formula, space group, case, method, volume [Å³ per atom], measured
Ge3Si2C, P3m1, -, PET-OMAD-S (machine-learned potential), 18.0, -
Sr3Al3Si2SbO14, P321, ε_biax = -0.75% in the (0001) plane, PBEsol, 12.6, -
Ta4ZnPbC2, P-6m2, -, r²SCAN, 15.3, -
CuAu-I-type PtMn, -, ε_biax = +2% in the (100) plane, PBEsol, 14.3, unstrained PtMn (P4/mmm): volume 14.66 Å³/atom (diffraction)
Rh7Sn3, C2/m, at 3 GPa, PBEsol, 15.1, -
MgGa3, Pm-3m, -, PBEsol, 17.8, -
MoRh2Pt, Pmm2, +0.75% uniaxial strain along [010], MACE-MPA-0 (machine-learned potential), 14.8, -
Co3PtNi2, I41/amd, -, EAM (force field), 11.4, -
PbZrO3, R-3, -, PET-OMat-S (machine-learned potential), 18.2, "PbZrO3 (Pbam): volume 14.27 Å³/atom (100 K, diffraction)"
RuVMo2N2, Amm2, -, MACE-MPA-0 (machine-learned potential), 11.8, -
Nb2VPd12, I4/m, -, PBEsol, 14.7, -
Mg2GdAg, I4/mmm, at 4.5 GPa, HSE06, 20.7, -
Ta3Pb, I-42m, ε_biax = -4.5% in the (110) plane, SevenNet-l3i5 (machine-learned potential), 19.7, -
VReSe3Te, Pm, -, rev-vdW-DF2, 21.4, -
Mn2AlB2 MAB phase, Cmmm, +1% strain applied along the [001] axis, HSE06, 8.9, unstrained Mn2AlB2 (Cmmm): volume 9.35 Å³/atom (diffraction)
PbCdSTe, R3m, at 1.5 GPa, PBEsol, 25.6, -